{"formula": "ZrNH", "sg": "F-43m", "xc": "PET-OMAD-S (machine-learned potential)", "bulk modulus B0 [GPa]": 196}
{"formula": "monoclinic ZnCd3Te3S", "sg": "Cm, monoclinic", "xc": "r2SCAN+D3(BJ)-ATM", "mh* (harmonic average over directions) [m0]": 0.247}
{"formula": "rhombohedral Y3NO3", "sg": "R-3m, rhombohedral", "xc": "HSE06", "calculated smallest direct gap [eV]": 3.346}
{"formula": "rhombohedral CsLaIn2I6", "sg": "R3, rhombohedral", "xc": "LDA", "stiffness matrix element C13 [GPa]": 9.98, "stiffness matrix element C33 [GPa]": 12.61, "stiffness matrix element C44 [GPa]": 4.25, "Poisson's ratio from the Hill-averaged bulk and shear moduli": 0.433}
{"formula": "orthorhombic GaAlN2", "sg": "Pmmn, orthorhombic", "case": "P = 8 GPa", "xc": "rMGGAC", "remark": "doubtful: the run may have ended in a false, metastable or unconverged electronic or spin state", "calculated band-gap energy [eV]": 4.1}
{"formula": "monoclinic YInGe2O7", "sg": "C2, monoclinic", "case": "-1% (001) biaxial strain", "xc": "HSE06", "calculated band-gap energy [eV]": 4.8}
{"formula": "tetragonal Li6SbAs", "sg": "P4/mmm, tetragonal", "xc": "r²SCAN", "atomic volume [Å3/atom]": 16}
{"formula": "tetragonal CaLa2SnN", "sg": "P4/mmm, tetragonal", "xc": "TM", "density of states N(E) averaged over approximately EF ± 0.2 eV [states/eV per atom]": 0.452}
{"formula": "rhombohedral ZrMnCo3Cu", "sg": "R3m, rhombohedral", "xc": "GGA-PBEsol", "total magnetic moment per atom [μ_B/atom]": 0.8}
{"formula": "tetragonal Li2MgZnAs2", "sg": "P-4m2, tetragonal", "xc": "HSE06", "wavenumber of the lowest-lying optical phonon at the Brillouin zone centre (negative if imaginary) [cm-1]": 105.5}
{"formula": "rhombohedral Bi2Sb2S3Te3", "sg": "R-3m, rhombohedral", "xc": "r2SCAN+D3(BJ)", "atomic volume [Å3/atom]": 29}
{"formula": "trigonal In2Au2Ag", "sg": "P-3m1, trigonal", "xc": "GGA-PBEsol", "wavenumber of the lowest-lying optical phonon at the Brillouin zone centre (negative if imaginary) [cm-1]": 47.74}
{"formula": "V4CrNi", "sg": "P4/mmm", "xc": "LDA", "calculated band-gap energy [eV]": 0.0}
{"formula": "rhombohedral ZnCd3Te4", "sg": "R3m, rhombohedral", "xc": "SevenNet-0 (machine-learned potential)", "wavenumber of the lowest-lying optical phonon at the Brillouin zone centre (negative if imaginary) [cm-1]": 23.96}
{"formula": "cubic ScMnCo4", "sg": "F-43m, cubic", "xc": "SevenNet-0 (machine-learned potential)", "atomic volume [Å3/atom]": 13}
{"formula": "tetragonal Mg2NbPd3", "sg": "P4/mmm, tetragonal", "case": "+2% (100) biaxial strain", "xc": "r²SCAN", "calculated band-gap energy [eV]": 0.0}
{"formula": "cubic Cs2CdZnF6", "sg": "Fm-3m, cubic", "xc": "evGW0@r2SCAN", "calculated band-gap energy [eV]": 7.3}
{"formula": "cubic ZrAuCuAl", "sg": "F-43m, cubic", "xc": "HISS", "remark": "without LO-TO splitting", "highest phonon wavenumber at q = 0 (without LO–TO splitting) [cm-1]": 235}
{"formula": "tetragonal Sr3Al2O6", "sg": "I4/mmm, tetragonal", "observed": "Sr3Al2O6 (Pa-3): band gap 6.3 eV", "xc": "GW (G₀W₀@r2SCAN)", "calculated band-gap energy [eV]": 3.9}
{"formula": "rhombohedral Co2PdSn4", "sg": "R-3m, rhombohedral", "case": "+2.25% (0001) biaxial strain", "xc": "HSE06", "wavenumber of the lowest-lying optical phonon at the Brillouin zone centre (negative if imaginary) [cm-1]": 87.02}
{"formula": "tetragonal NbIrCo2", "sg": "P4/mmm, tetragonal", "case": "+0.8% (110) biaxial strain", "xc": "HSE06", "density of states N(E) averaged over approximately EF ± 0.2 eV [states/eV per atom]": 0.314, "mean Fermi velocity ⟨vF⟩ [10⁵ m/s]": 5.293, "strain energy Es [meV atom⁻¹]": 2.970, "avg. in-plane stress (+ = tension) [GPa]": 4.717}
{"formula": "orthorhombic Ti3MoCo2", "sg": "Fmm2, orthorhombic", "xc": "r²SCAN", "density of states N(E) averaged over approximately EF ± 0.2 eV [states/eV per atom]": 1.215, "Drude plasma energy ħω_p averaged over directions [eV]": 2.259, "orientationally averaged ρλ figure of merit [10⁻¹⁶ Ω m²]": 16.03}
{"formula": "hexagonal LuHBr2", "sg": "P63/mmc, hexagonal", "xc": "rVV10", "stiffness matrix element C13 [GPa]": 9.91, "stiffness matrix element C33 [GPa]": 37.70, "stiffness matrix element C44 [GPa]": 7.58, "Poisson's ratio from the Hill-averaged bulk and shear moduli": 0.264}
{"formula": "orthorhombic GaAl3Sb4", "sg": "Amm2, orthorhombic", "xc": "r²SCAN", "wavenumber of the lowest-lying optical phonon at the Brillouin zone centre (negative if imaginary) [cm-1]": 49.19}
{"formula": "orthorhombic NbCoMo4", "sg": "Cmm2, orthorhombic", "xc": "HSE06", "wavenumber of the lowest-lying optical phonon at the Brillouin zone centre (negative if imaginary) [cm-1]": -47.41}
{"formula": "ZrFe4Pd", "sg": "F-43m", "xc": "EAM (force field)", "wavenumber of the lowest-lying optical phonon at the Brillouin zone centre (negative if imaginary) [cm-1]": 137.5}
{"formula": "monoclinic Sn6STe5", "sg": "C2/m, monoclinic", "case": "in the Pb6STe5 lattice", "xc": "HSE06", "calculated band-gap energy [eV]": 0.3}
{"formula": "MnFeZn4", "sg": "P4/mmm", "case": "+1.6% uniaxial strain along [100]", "xc": "PBEsol+SOC", "calculated band-gap energy [eV]": 0.0}
{"formula": "tetragonal BaSi2", "sg": "I41/amd, tetragonal", "observed": "BaSi2 (Pnma): formation enthalpy -140 kJ/mol (powder, Knudsen effusion vapour pressures)", "xc": "r2SCAN-L", "formation enthalpy [eV/atom]": -0.4}
{"formula": "orthorhombic K2PtS2", "sg": "Immm, orthorhombic", "case": "+2% (010) biaxial strain", "observed": "K2PtS2 (Immm): a = 3.59 Å (diffraction, on the paper's own axes)", "xc": "r²SCAN", "cell parameter a [Å]": 3.689, "unit-cell parameter b [Å]": 7.008, "lattice constant c [Å]": 9.590, "density ρ [g/cm^3]": 4.520, "nearest-neighbor distance averaged over all atoms [Å]": 2.747, "min. K–1NN distance [Å]": 3.286}
{"formula": "rhombohedral ZnHfO3", "sg": "R3c, rhombohedral", "xc": "vdW-DF2", "atomic volume [Å3/atom]": 13}
{"formula": "monoclinic Ag2AuGaF6", "sg": "C2/m, monoclinic", "xc": "PET-MAD-S 1.6 (machine-learned potential)", "atomic volume [Å3/atom]": 14}